Simulation summary

Within DFT-PBEsol, cubic double perovskite Ba2ZnUO6 is found to have a volume of 15 Å³/atom.
Within DFT-r2SCAN, Ti2C (space group P-3m1) is found to have a volume of 13 Å³/atom.
CsRbO2 (space group C2221) (C2 order with 75% unlike pairs) was studied in SevenNet-l3i5 (machine-learned potential), where its volume equals 25 Å³/atom.
Within DFT (LDA), CeRh3B (space group Pm-3m) is found to have a volume of 14 Å³/atom. Experiment gives it a volume of 14.56 Å³/atom (diffraction).